[PET-OMat-S (machine-learned potential)] Rb2AsBr5 (I4mm, no. 107): bulk elastic modulus = 9 GPa
[DFT (PBEsol)] Nb2H (C2/m): minimum optical phonon frequency ω_min at the Γ point (imaginary modes negative) = -328.5 cm-1
[PBEsol+DMFT] ordered W0.75Mo0.25STe (P3m1, no. 156), (0001) in-plane biaxial strain of -3%: maximum PM-phase persistent d-shell moment = 0.073 Bohr magnetons, max. instantaneous d moment = 1.753 Bohr magnetons
[PET-OMAD-S (machine-learned potential)] AlLiTe2 (I-42d, no. 122): formation enthalpy = -0.7 eV/atom
[DFT (PBEsol)] NiPtMo2 (Pmm2, no. 25): minimum optical phonon frequency ω_min at the Γ point (imaginary modes negative) = 113.4 cm-1, EPC constant λ = 0.383, electron mean free path λ (300 K) = 5.147 nm
[LAK] InGaAl2N4 (Amm2), -1.5% biaxial strain in the (001) plane, other dimensions held: theoretical band-gap energy = 2.6 eV
[DFT (LDA)] ZnPb4S4Se (R3m, no. 160): harmonic average of the effective mass of holes over crystal directions = 0.642 m₀
[DFT (r2SCAN)] SnInAgTe2Se2 (P1, no. 1): harmonic average of the effective mass of holes over crystal directions = 0.248 m₀, highest Γ-point phonon frequency of the simulation cell = 219.6 cm-1, energy relative to the composition-weighted average of AgInSnTe4 and AgInSnSe4 in their I-4 forms = 6.475 meV per atom
[DFT (r2SCAN)] Pd2Nb (Immm, no. 71): DOS within ~0.2 eV of EF = 0.589 states/eV per atom, mean carrier speed at the Fermi energy = 5.710 10⁵ m/s, Drude plasma energy ħω_p averaged over directions = 5.996 eV, directionally averaged resistivity–mean free path product = 8.499 10⁻¹⁶ Ω m²
[DFT (PBEsol)] SiN3Cl (P21/m): formation enthalpy = 0.2 eV/atom
[hybrid DFT (HSE06)] ZnHfO3 (R3c): electron band mass = 0.40 m₀
[r²SCAN+D3(BJ)] SeICl (P1) (remark: without LO-TO splitting): maximum zone-center phonon frequency (no LO-TO splitting) = 355 cm-1
[PET-OMAD-S (machine-learned potential)] MoTaN (P4/nmm, no. 129): volume per atom = 12 Å³/atom; vs expt.: volume = 12.34 Å³/atom (diffraction)
[DFT (PBEsol)] Ti2HfN (Cmmm, no. 65): volume per atom = 14 Å³/atom
[DFT (PBEsol)] ZrMg (P-3m1, no. 164): bulk resistivity at room temperature = 57 micro-ohm cm
[DFT (PBEsol)] Rb2FrI2Br (Cm, no. 8): G_Hill = 5.24 GPa, polycrystalline Young's modulus (Hill) = 13.57 GPa, highest Γ-point phonon frequency of the simulation cell = 93.89 cm-1, energy relative to the composition-weighted average of FrRb2Br3 and FrRb2I3 in their P-3m1 forms = 6.967 meV per atom, Poisson's ratio (Hill) = 0.294, longitudinal sound velocity vl (polycrystalline) = 2.084 km/s
[MACE-MPA-0 (machine-learned potential)] GaAl2InBAs5 (Cm, no. 8), (001) in-plane biaxial strain of +3% (remark: without LO-TO splitting): maximum zone-center phonon frequency (no LO-TO splitting) = 427 cm-1
[DFT (r2SCAN)] BiCuLi2S4 (I-42m, no. 121): formation enthalpy = -0.7 eV/atom
[DFT (LDA)] Ir2Si3 (P-3m1, no. 164): elastic constant C33 = 330.5 GPa, elastic constant C44 = 74.07 GPa, Poisson's ratio (Hill) = 0.366, longitudinal sound velocity vl (polycrystalline) = 5.421 km/s, vt (polycrystal) = 2.491 km/s, Debye temperature ΘD from the average sound velocity = 343.6 K
[HSE06+BSE] LaYO3 (R32, no. 155) (remark: doubtful): binding energy E_bind of the lowest momentum-direct exciton = 0.552 eV, lowest bright exciton energy = 5.146 eV, n_BSE(589 nm) = 2.087
[optPBE-vdW] MgKRbGeO4 (I-4, no. 82): vt (polycrystal) = 2.488 km/s, Debye temperature ΘD from the average sound velocity = 324.9 K
[DFT (PBEsol)] Be3ZnSeTe3 (Pm), +1% biaxial strain in the (100) plane: total energy per atom referenced to zero strain = 1.856 meV per atom, average in-plane stress (tensile positive) = 1.322 GPa
[PET-OMAD-S (machine-learned potential)] LaO (Fm-3m, no. 225): bulk elastic modulus = 135 GPa
[r²SCAN+rVV10] ZnSb2Te (R3m, no. 160) (remark: doubtful: the gap is so narrow that the bands may be crossed or inverted): theoretical band-gap energy = 0.1 eV
[DFT (PBEsol)] KHBr2 (P63/mmc, no. 194): orientationally averaged electronic relative permittivity εr,∞ = 2.407, long-wavelength refractive index n∞ averaged over polarisation directions = 1.551, extraordinary minus ordinary refractive index = 0.268
[MACE-MPA-0 (machine-learned potential)] CuPtTa (P-6m2, no. 187): volume per atom = 15 Å³/atom
[hybrid DFT (HSE06)] Ca2LiPSe (P4/mmm, no. 123), (001) in-plane biaxial strain of -1.5%: theoretical band-gap energy = 2.1 eV
[SOGGA] chalcopyrite SnZnSb2, [110] axis strained uniaxially by -3%: minimum optical phonon frequency ω_min at the Γ point (imaginary modes negative) = 36.93 cm-1
[rVV10] MoRe2S3Se2Te (Cm, no. 8): formation enthalpy = -0.4 eV/atom
[DFT (r2SCAN)] ringwoodite (Mg2SiO4), (110) in-plane biaxial strain of +2%: theoretical band-gap energy = 5.5 eV; vs expt.: unstrained Mg2SiO4 (Pnma): optical gap = 8.4 eV (optical absorption and reflectivity)
[DFT (LDA)] ordered Sn0.5Ge0.25Si0.25O2 (Cmmm, no. 65) (remark: doubtful: it includes the strain energy of another functional's geometry): formation enthalpy = -2.2 eV/atom
[r²SCAN-L] AlV (Cmcm, no. 63): DOS within ~0.2 eV of EF = 0.636 states/eV per atom, mean carrier speed at the Fermi energy = 3.058 10⁵ m/s, relative energy vs. the Cmmm polymorph = 100.4 meV per atom